With HSE06, we obtain for double perovskite MoFeCa2O6 a formation energy of -2.42 eV per atom. As measured, MgSiO3 (Pbca) has a volume of 10.43 Å³/atom (diffraction). With r2SCAN, we obtain for high-temperature clinoenstatite (magnesium metasilicate) a volume of 10.7 Å³ per atom. Calculations on Ni12Ce2P7 (P-6) with r2SCAN (remark: the magnetic order is undecided) yield a magnetic moment of 0.07 μB per atom. With RPBE, we obtain for the (100) surface of Ti3InN (Pm-3m) (remark: on the Ti2N side of (100), with the saddle 1.29 eV below the gas) a barrier to splitting gaseous N2 in RPBE of 0.00 eV. With r2SCAN, we obtain for Ni20Sn3B6 (Fm-3m) a magnetic moment of 0.00 μB per atom. Calculations on PdRh36Ni23La12 (P-6m2) with r2SCAN yield a magnetic moment of 0.00 μB per atom. With r²SCAN+rVV10, we obtain for the (33-1) surface of Be2MgTe3 (Cc) a surface energy of 0.49 J/m². Calculations on Cr2Sc2Ba3As2O5 (I4/mmm) with r2SCAN yield a formation energy of -2.51 eV per atom.